First-principles data

cubic BaSr3Ti4O12 [Im-3m] / G₀W₀@r2SCAN / theoretical band gap by G0W0: 3.62 eV; vs measured: Ba0.25Sr0.75TiO3 (alloy, Pm-3m): band gap 3.4 eV (film, UV-vis spectrophotometry)
tetragonal CaPbTe2 [P4/mmm] / G₀W₀@r2SCAN / theoretical band gap by G0W0: 1.62 eV
orthorhombic GaSb3O6 [Cmc2_1] / G₀W₀@r2SCAN / theoretical band gap by G0W0: 4.52 eV
Sc3Si6N11 [P4bm], atoms: as cut / G₀W₀@r2SCAN / theoretical band gap by G0W0: 4.25 eV
monoclinic Na3BiO4 [P2/c] / G₀W₀@r2SCAN / theoretical band gap by G0W0: 3.31 eV; vs measured: band gap 2.61 eV (monoclinic, powder)
monoclinic Ag2CdSiTeS3 [Cm] / G₀W₀@r2SCAN / theoretical band gap by G0W0: 1.68 eV
tetragonal Cd4TeSeS2 [I-42m] / G₀W₀@r2SCAN / theoretical band gap by G0W0: 1.82 eV
orthorhombic ordered SiTe0.25Se0.75 [Pmn2_1] / G₀W₀@r2SCAN / theoretical band gap by G0W0: 0.26 eV
triclinic Bi3SbO7 [P-1] / G₀W₀@r2SCAN / theoretical band gap by G0W0: 3.85 eV; vs measured: band gap 2.71 eV (powder, UV-vis diffuse reflectance)
olivine-type Cd2GeO4 [Pnma], atoms: as cut / G₀W₀@r2SCAN / theoretical band gap by G0W0: 3.25 eV; vs measured: band gap 3.15 eV (powder, photoelectrolysis spectra)
cubic Be2C [Fm-3m] / G₀W₀@r2SCAN / theoretical band gap by G0W0: 2.21 eV
Mg2CdTe3 [Cc] / G₀W₀@r2SCAN / theoretical band gap by G0W0: 3.30 eV